Simulation summary

We ran DFT (PBE) on Zr2SnC MAX phase (P63/mmc) and found that its elastic stiffness c33 is 227 GPa, its elastic stiffness c44 is 88.8 GPa and its elastic stiffness c66 is 81.9 GPa. When diamond cubic silicon is calculated with r2SCAN+rVV10 (remark: without LO-TO splitting), the highest Γ-point phonon frequency is 521 cm^-1. Measurements on it find a highest zone-centre phonon of 520 cm⁻¹ (Raman scattering). When CeCoIn5 (P4/mmm, no. 123) is calculated with revTPSS, the average volume per atom is 21.9 Å³/atom. Experiment gives it a volume of 22.80 Å³/atom (diffraction). We ran DFT-LDA on green phase BaHo2CuO5 (remark: in its own antiferromagnetic order; 4f moments left out) and found that its net magnetic moment μ is 0.00 μB/atom. We ran RPBE on cubic barium zirconate (Pm-3m, no. 221) and found that its elastic stiffness c33 is 266 GPa, its elastic stiffness c44 is 81.5 GPa and its elastic stiffness c66 is 81.5 GPa. When face-centered cubic palladium is calculated with optB86b-vdW, the elastic stiffness c33 is 219 GPa, the elastic stiffness c44 is 73.1 GPa and the elastic stiffness c66 is 73.1 GPa. As measured, it has a C44 of 72 GPa (single crystal). When Pb7Bi4Se13 (C2/m) is calculated with r2SCAN meta-GGA, the formation energy is -0.57 eV/atom. We ran revTPSS on K2CuGa3Se6 (C2/c) and found that its theoretical electronic band gap is 1.34 eV.